Simulation summary

With r²SCAN, we obtain for Ni<sub>2</sub>ReTi<sub>3</sub> (space group P4/mmm) (-1.5% uniaxial strain along [100]) a volume of 13.9 Å³ per atom.
With DFT-LDA, we obtain for GaTaZr (space group Imma) a calculated band gap of 0.00 eV.
With GGA-PBEsol, we obtain for GaBi<sub>3</sub>P<sub>4</sub> (space group Pm) a volume of 27.4 Å³ per atom.
Calculations on hexagonal InFeO3 (space group P63/mmc) (at 6 GPa) with HSE (remark: not the ground state) yield a lowest optical phonon at the zone centre (negative if imaginary) of 81.47 cm⁻¹.
With DFT-LDA, we obtain for germanium monosulfide (space group P3m1) (remark: doubtful: it relaxed to a cell whose proportions differ from the given one's by over 8%) a volume of 20.7 Å³ per atom. Experiment gives GeS (Pnma) a volume of 20.48 Å³/atom (diffraction).
Calculations on cubic spinel cadmium indate (+2.4% biaxial strain in the (111) plane) with r2SCAN+rVV10 yield a volume of 14.1 Å³ per atom. When unstrained CdIn2O4 (Fd-3m) is measured, the volume is 13.75 Å³/atom (diffraction).
Calculations on CdNaAsO<sub>4</sub> (space group I-4) with SevenNet-l3i5 (machine-learned potential) yield a volume of 17.3 Å³ per atom. Experiment gives CdNaAsO4 (Pnma) a volume of 13.66 Å³/atom (293 K, diffraction).
Calculations on WV (space group Fd-3m) (on the lattice of TaW) with optPBE-vdW yield a lowest optical phonon at the zone centre (negative if imaginary) of 138.2 cm⁻¹.
With MACE-MPA-0 (machine-learned potential), we obtain for AgNi<sub>2</sub>Ta (space group P4/mmm) a bulk modulus of 124 GPa.
Calculations on Sc2In2AlN5 (space group R-3m) with r²SCAN yield a volume of 11.3 Å³ per atom.
Calculations on ordered TiPtGe<sub>0.5</sub>Si<sub>0.5</sub> (space group R3m) with GLLB-SC yield a calculated smallest direct gap of 1.843 eV.
With Hartree-Fock, we obtain for Ba2ScAuO6 (space group Fm-3m) a volume of 13.9 Å³ per atom.